Computed values

| Crystal | Symmetry | System | Theory | Volume [Å^3/atom] | experimental value |
|---|---|---|---|---|---|
| Cu<sub>3</sub>AsS<sub>2</sub>Se<sub>2</sub> | Fmm2, no. 42 | biaxially strained by +0.8% in the (100) plane | CHGNet 0.3.0 (machine-learned potential) | 20.3 | - |
| Cs<sub>2</sub>NaYbI<sub>6</sub> | Fm-3m, no. 225 | - | GGA-PBEsol | 43.3 | - |
| Hg<sub>2</sub>Zn<sub>3</sub>S<sub>2</sub>Se<sub>3</sub> | Imm2, no. 44 | - | PET-OMat-S (machine-learned potential) | 24.8 | - |
| Ti<sub>4</sub>IrNi<sub>3</sub> | R-3m, no. 166 | - | PET-OMat-S (machine-learned potential) | 13.9 | - |
| C<sub>8</sub>H<sub>32</sub>N<sub>4</sub>O<sub>16</sub>P<sub>4</sub> | I-4, no. 82 | - | HSE06+D3(BJ) | 8.7 | - |
| CsNaMg<sub>2</sub>P<sub>2</sub> | P4mm, no. 99 | - | MACE-MPA-0 (machine-learned potential) | 27.5 | - |
| Nb<sub>4</sub>PbC<sub>2</sub> | R-3m, no. 166 | - | r2SCAN+rVV10 | 15.4 | - |
| CaZn<sub>3</sub>In | I4mm, no. 107 | biaxially strained by +1% in the (100) plane | MACE-MPA-0 (machine-learned potential) | 21.6 | - |
| RhPbS | P2<sub>1</sub>/c, no. 14 | - | GGA-PBEsol | 19.4 | - |
| NpB<sub>12</sub> | Fm-3m, no. 225 | - | r2SCAN meta-GGA | 8.1 | - |
| LaGa<sub>2</sub> | P6/mmm, no. 191 | biaxially strained by -2.4% in the (11-20) plane | GGA-PBEsol | 22.4 | unstrained LaGa2 (P6/mmm): volume 23.72 Å³/atom (293 K, diffraction) |
| LiNbS<sub>2</sub> | P-6m2, no. 187 | - | vdW-DF-C09 | 16.0 | LiNbS2 (P63/mmc): volume 15.49 Å³/atom (diffraction) |
| TiCr<sub>2</sub>AlC<sub>2</sub> | P6<sub>3</sub>/mmc, no. 194 | - | MACE-MPA-0 (machine-learned potential) | 10.7 | - |
| HgSe | I-43m, no. 217 | - | DFT-LDA | 36.0 | HgSe (F-43m): volume 27.98 Å³/atom (diffraction) |
| Pt2ZnGe2 | P-3m1 | at 8 GPa | HSE06 hybrid DFT | 16.0 | - |
| NbS | P-6m2, no. 187 | under uniaxial strain of +0.75% in the [1-100] direction | SCAN+rVV10 | 15.5 | unstrained NbS (P-6m2): volume 15.55 Å³/atom (diffraction) |